Computed values

orthorhombic CrGaGeS<sub>5</sub> (Cmc2<sub>1</sub>) | r2SCAN+rVV10 | volume per atom 22.6 Å3/atom
monoclinic O<sub>9</sub>V<sub>3</sub>Zr (Cc) | r2SCAN+U | mass density 2.92 g cm⁻³ | E<sub>hull</sub> (compound itself excluded from the hull) 50 meV/atom
tetragonal Ge<sub>3</sub>In<sub>5</sub> (P-4m2) | DFT (r2SCAN) | heat of formation 0.03 eV per atom
rutile magnesium difluoride (P4<sub>2</sub>/mnm) | r2SCAN+U | volume per atom 10.8 Å3/atom [observed: volume 10.88 Å³/atom (diffraction)]
CuCdO2 (C2/m), temperature: 300 | Boltzmann equation in r2SCAN+U | average frequency-normalised phonon broadening at 300 K from r2SCAN+U Boltzmann transport calculations 2.30 % | wave-like tunneling fraction of the lattice thermal conductivity at 300 K from the Boltzmann transport equation with r2SCAN+U 2.00 %
tetragonal AgCuGa<sub>2</sub>Se<sub>4</sub> (I-4), (101) slab | DFT (r2SCAN) | surface energy 0.38 J/m^2
CuCoB2O5 (C2/c) | r2SCAN+U | largest local moment 2.60 μ_B | magnetization 0.00 T | energy gain of the FM state over the most stable alternative spin configuration -7 meV per magnetic atom
cubic Na<sub>2</sub>PbTc (F-43m), spin polarization neglected | DFT (r2SCAN) | volume per atom 20.2 Å3/atom
BiPtRhIrO6 (C2) | hybrid DFT (HSE06) | calculated E<sub>gap</sub> 1.48 eV
BaGeO2 (Cmcm) | DFT (r2SCAN) | volume per atom 20.0 Å3/atom
FeCoNi2Ge2 (P-3m1) | DFT (r2SCAN) | volume per atom 11.9 Å3/atom
Ba2Si5N8 (Pmn21) | hybrid DFT (HSE06) | calculated E<sub>gap</sub> 4.13 eV [observed: optical gap 4.43 eV (at an unstated temperature, by diffuse reflection, on a powder)]
monoclinic CuFeN<sub>4</sub>Si<sub>2</sub> (Pc) | r2SCAN+rVV10 | magnetic moment per atom 0.00 μB/atom
cubic CrMn<sub>3</sub>O<sub>6</sub> (Ia-3) | r2SCAN+U | heat of formation -2.13 eV per atom
L10 CrPt (P4/mmm) | DFT (r2SCAN) | volume per atom 14.3 Å3/atom
orthorhombic BaCuO<sub>3</sub>Y (Pnma) | r2SCAN+rVV10 | mass density 5.71 g cm⁻³ | E<sub>hull</sub> (compound itself excluded from the hull) 91 meV/atom | cohesive energy E<sub>c</sub> 5.89 eV per atom